[HISS] CNaO₃ (R3̄c): calculated band gap = 0.00 eV
[r2SCAN] MnFe2Sn (Fm-3m) (remark: not the ground state; doubtful): formation energy = 0.19 eV/atom
[r2SCAN] Ge₂P₆SiZn₃ (C2): lowest optical phonon at the zone centre (negative if imaginary) = 103.8 cm⁻¹
[HSE06] sodium sulfide NaS (Immm): volume = 23.6 Å³/atom [observed: NaS (R-3m): volume 26.23 Å³/atom (diffraction)]